When cubic HgNaH3 (Pm-3m) is calculated with WC, the density of states within about 0.4 eV of the Fermi level is 0.106 states/eV per atom and the highest zone-centre vibration of the computed cell is 1249 cm⁻¹.

We ran PBEsol on AlCr2B2 MAB phase (biaxially strained by +1% in the ordered crystal's own (100) plane) and found that its density of states within about 0.4 eV of the Fermi level is 0.519 states/eV per atom.

When a 2D form of cupric sulfide (CuS) is calculated with PBEsol (remark: doubtful: the average over energy may be far from the value at the Fermi level itself, and can even change the other way), the density of states within about 0.4 eV of the Fermi level is 0.395 states/eV per atom.

When CdI2-type hafnium(IV) telluride is calculated with r2SCAN+D3(BJ), the density of states within about 0.4 eV of the Fermi level is 0.181 states/eV per atom.

When monoclinic GaInPSb (Cm) is calculated with vdW-DF, the density of states within about 0.4 eV of the Fermi level is 0.081 states/eV per atom.

We ran r²SCAN on W replacing Nb (W_Nb) in trigonal NbTaC (P3m1) (1-in-9 replacement) and found that its density of states within about 0.4 eV of the Fermi level is 0.315 states/eV per atom.

We ran r²SCAN on orthorhombic PdPtGeSi (Pmc21) and found that its density of states within about 0.4 eV of the Fermi level is 0.259 states/eV per atom.

When a neutral Al vacancy defect (Vac_Al) in trigonal AlNbHfC (P-3m1) (calculated in a cell of 32 atoms) is calculated with r2SCAN+SOC, the density of states within about 0.4 eV of the Fermi level is 0.416 states/eV per atom.

When tetragonal AlCu3 (P4/mmm) is calculated with PBE, the density of states within about 0.4 eV of the Fermi level is 0.294 states/eV per atom.

We ran PBEsol on Pb replacing Al (Pb_Al) in AlFe2O4 spinel (Fd-3m) (1-in-4 replacement) and found that its density of states within about 0.4 eV of the Fermi level is 0.552 states/eV per atom, its spin polarisation near the Fermi level is -54.78 %, its net spin moment of the cell is 35.09 μB and its largest spin moment on one atom is 3.784 μB.

When Bi replacing Sn (Bi_Sn) (site 1 of 2) in orthorhombic Sn2Ag5Zr (Pmm2) (1-in-8 replacement) is calculated with r²SCAN, the density of states within about 0.4 eV of the Fermi level is 0.399 states/eV per atom.

When Mn replacing Cu (Mn_Cu) in fluorite-type CuAl2 (Fm-3m) (1-in-8 replacement) is calculated with PBEsol, the density of states within about 0.4 eV of the Fermi level is 0.374 states/eV per atom, the spin polarisation near the Fermi level is -1.78 %, the net spin moment of the cell is 1.682 μB and the largest spin moment on one atom is 1.656 μB.

We ran revPBE on a neutral Pd interstitial in La2Pd2Cd (P4/mbm) (30-atom cell) and found that its density of states within about 0.4 eV of the Fermi level is 0.601 states/eV per atom.

We ran r²SCAN on fcc elemental sodium and found that its density of states within about 0.4 eV of the Fermi level is 0.488 states/eV per atom.

We ran PBE on rhombohedral InTlLi5 (R3m) and found that its density of states within about 0.4 eV of the Fermi level is 0.347 states/eV per atom.

When tetragonal Al2RhRu (P4/mmm) is calculated with RPBE (remark: doubtful), the density of states within about 0.4 eV of the Fermi level is 0.414 states/eV per atom.

When monoclinic Sn4S5TeSe2 (Pm) is calculated with PBE+D3(BJ), the density of states within about 0.4 eV of the Fermi level is 0.131 states/eV per atom and the energy of mixing from Sn4S5Se3 and Sn4S5Te3 in the Pm structure is 2.920 meV/atom.

We ran r²SCAN on a neutral Nb-on-Ta antisite defect (Nb_Ta) (site 2 of 2) in rhombohedral NbTa2TiC4 (R3m) (calculated in a cell of 32 atoms) and found that its density of states within about 0.4 eV of the Fermi level is 0.311 states/eV per atom.

We ran rev-vdW-DF2 on Ta substituting for Nb in NbMoSe4 (P-6m2) (1 in 4) and found that its density of states within about 0.4 eV of the Fermi level is 0.390 states/eV per atom.

We ran LDA on a neutral As vacancy defect (Vac_As) in rhombohedral AlGaNAs (R3m) (calculated in a cell of 28 atoms) and found that its density of states within about 0.4 eV of the Fermi level is 0.128 states/eV per atom.

We ran SCAN on hexagonal MoWN2 (P63/mmc) and found that its density of states within about 0.4 eV of the Fermi level is 0.384 states/eV per atom.

We ran LDA on B replacing O (B_O) (4-fold site) in tetragonal Nb4KO5F (P4/mmm) (20% B-doped) and found that its density of states within about 0.4 eV of the Fermi level is 0.426 states/eV per atom.

We ran rev-vdW-DF2 on Sc replacing Y (Sc_Y) in tetragonal YB2C2 (P4/mbm) (1-in-8 replacement) and found that its density of states within about 0.4 eV of the Fermi level is 0.175 states/eV per atom.

We ran PBE on Zn replacing Ni (Zn_Ni) in awaruite (FeNi3) (1-in-24 replacement) and found that its density of states within about 0.4 eV of the Fermi level is 0.891 states/eV per atom, its spin polarisation near the Fermi level is -59.74 % and its largest spin moment on one atom is 2.907 μB.

We ran AM05 on Li (Fm-3m) and found that its density of states within about 0.4 eV of the Fermi level is 0.496 states/eV per atom, its Drude plasma energy (mean over directions) is 6.579 eV and its resistivity times mean free path, ρλ (mean over directions) is 9.533 10⁻¹⁶ Ω m². In experiments on Li (Im-3m), the plasma energy is 6.4 eV (by fitting optical data).

When Ag replacing Cu (Ag_Cu) in hexagonal CuRu3 (P-6m2) (25% Ag-doped) is calculated with PBE, the density of states within about 0.4 eV of the Fermi level is 0.786 states/eV per atom.

When S substituting for P in Ga2NP (P3m1) (under -4.5% of biaxial strain in the (0001) plane, 25% S) is calculated with SCAN, the density of states within about 0.4 eV of the Fermi level is 0.138 states/eV per atom.

When Sb substituting for Mo (site 2 of 2) in MoN (P63/mmc) (25% Sb) is calculated with WC, the density of states within about 0.4 eV of the Fermi level is 0.287 states/eV per atom.

When F replacing C (F_C) in rhombohedral ZrHfC2 (R-3m) (1-in-14 replacement) is calculated with r²SCAN, the density of states within about 0.4 eV of the Fermi level is 0.177 states/eV per atom.

We ran LDA on Zn replacing Rh (Zn_Rh) (site 1 of 3) in trigonal Co3Rh3Ru2 (P3m1) (8.33% Zn-doped) and found that its density of states within about 0.4 eV of the Fermi level is 1.304 states/eV per atom, its spin polarisation near the Fermi level is -13.22 %, its net spin moment of the cell is 20 μB and its largest spin moment on one atom is 1.574 μB.

When Ge replacing As (Ge_As) (site 1 of 4) in trigonal Ga2NAs (P3m1) (8.33% Ge-doped) is calculated with PBE, the density of states within about 0.4 eV of the Fermi level is 0.127 states/eV per atom.

When Zn replacing Ni (Zn_Ni) (site 1 of 2) in monoclinic Ni3Pt2 (C2/m) (1-in-18 replacement) is calculated with PBE, the density of states within about 0.4 eV of the Fermi level is 1.405 states/eV per atom, the spin polarisation near the Fermi level is -47.29 %, the net spin moment of the cell is 14.95 μB and the largest spin moment on one atom is 0.744 μB.